Computed values

With EAM (force field), we obtain for Pd$_{5}$Pt$_{2}$ (C2/m, #12) (+1% biaxial strain in the (001) plane) an energy relative to the unstrained cell of 2.228 meV/atom and a mean in-plane stress, positive in tension of 2.380 GPa. With r2SCAN+D3(BJ), we obtain for C$_{3}$H$_{5}$N$_{3}$O$_{4}$ (Cc, #9) (at 6 GPa) (remark: without LO-TO splitting) a highest zone-center phonon of 3389 cm-1. Measurements on C3H5N3O4 (Cc) at ambient pressure find a highest zone-centre phonon of 3142 cm⁻¹ (infrared).